{"formula": "Nb2TaC3 (010) surface", "sg": "Immm, #71", "case": "8.9 Å thick film", "xc": "r2SCAN meta-GGA", "average DOS within approximately ±0.2 eV of the Fermi level [states/eV per atom]": 0.358}
{"formula": "Nb4PbCaBa2O12", "sg": "I4/mmm, #139", "xc": "SevenNet-0 (machine-learned potential)", "heat of formation [eV/atom]": -2.57}
{"formula": "AlGaTe2", "case": "Pb substituting for Ga in a sheet, 20% Pb", "xc": "r2SCAN meta-GGA", "remark": "doubtful", "E_vac − E_CBM [eV]": 4.12}
{"formula": "HfTi3O8", "sg": "P2", "xc": "DFT (PBEsol)", "a-axis lattice constant [Å]": 4.639, "unit cell dimension b [Å]": 5.550, "length of lattice vector c [Å]": 4.960, "β (conventional cell) [degrees]": 90.95}
{"formula": "W2Nb5TiC4", "sg": "Pm, #6", "xc": "DFT (PBE)", "average DOS within approximately ±0.4 eV of the Fermi level [states/eV per atom]": 0.429}
{"formula": "MoZrN2 (11-20) surface", "sg": "P-6m2, #187", "case": "9.0 Å thick film", "xc": "DFT (PBE)", "surface energy [J/m^2]": 1.45}
{"formula": "CdO", "sg": "Fm-3m", "lab value": "bulk modulus = 147 GPa (powder, high-pressure X-ray diffraction)", "xc": "DFT-LDA", "bulk elastic modulus [GPa]": 184}
{"formula": "Al3GaMg2O8", "sg": "P1, #1", "case": "Sn substituting for Al (SnAl) (site 3 of 3), 1-in-6 replacement", "xc": "r2SCAN meta-GGA", "calculated widest gap in the density of states around E_F [eV]": 2.476, "calculated highest occupied to lowest unoccupied eigenvalue gap [eV]": 0.000}
{"formula": "ferroelectric lithium niobate (11-20) surface", "sg": "R3c, #161", "case": "7.8 Å thick film", "lab value": "LiNbO3 (R3c): electron affinity = 1.5 eV", "xc": "DFT-LDA", "E_vac − E_CBM [eV]": 4.42}
{"formula": "BiSbS2I2", "sg": "Pmn21", "case": "sheet, 1 layer", "xc": "PBE+D3(BJ)", "heat of formation [eV/atom]": -0.50}
{"formula": "B1 magnesium oxide (110) surface", "case": "10.4 Å thick film", "lab value": "MgO (Fm-3m): surface energy = 1.2 J/m² (298 K)", "xc": "r²SCAN+D4", "remark": "doubtful: it includes the strain energy of another functional's geometry", "surface energy [J/m^2]": 2.64}
{"formula": "TaPb2ScO6", "sg": "Amm2, #38", "case": "Bi substituting for Pb (BiPb), 1-in-6 replacement", "xc": "DFT-LDA", "remark": "doubtful: it includes the strain energy of another functional's geometry", "energy of substitution [eV]": 1.50}